Computed values

Ag2ZnGa3 (space group C2/m) by r²SCAN => optical absorption per unit volume of a small spherical particle in water between 400 and 700 nm 6.8 μm²/μm³, optical absorption per unit volume of a small spherical particle in water between 700 and 1350 nm 2.0 μm²/μm³
C11H16O8 (space group P21) by r2SCAN+rVV10 => effective hole mass parallel to a 3.9 m₀, m*_h,b 5.4 m₀
Ag2GeS3 (space group P21/c) by r²SCAN => r2SCAN E_g w/o SOC 1.34 eV; vs measured: Ag2GeS3 (Cmc21): band gap 1.98 eV (optical absorption edge)
Rb3LaSm2Te6 (space group C2/m) by r2SCAN+rVV10 shifted to the HSE06 gap => refractive index n (λ → ∞) 2.46, high-frequency dielectric constant ε_∞ 6.03, n(589 nm) 2.76, long-wavelength Δn 0.157, birefringence at a wavelength of 589 nm 0.283, photon energy hν at the 1 per micron onset of direct absorption 2.72 eV
IrPdSi2 (space group Pmc21) by r²SCAN => N_5d(E_F) of Ir in states/(eV·Ir atom) 0.23, N_4d(E_F) of Pd in states/(eV·Pd atom) 0.14, N_3p(E_F) of Si in states/(eV·Si atom) 0.16
Ba2FeInO5 (space group Cmc21) by r2SCAN+U => hole eff. mass (c direction) 5.2 m₀, effective hole mass parallel to a 20 m₀, m*_h,b 34 m₀
monoclinic copper germanium sulfide (space group Cc) by r²SCAN => conduction-band effective mass at 8° from the c axis 0.13 m₀, m_e*[010] 0.18 m₀, electron effective mass m* along a direction tilted 8° from the reciprocal axis a* 0.19 m₀
Sc3IrGaAl2Ge2 (space group Amm2) by r²SCAN => heat of formation -0.93 eV per atom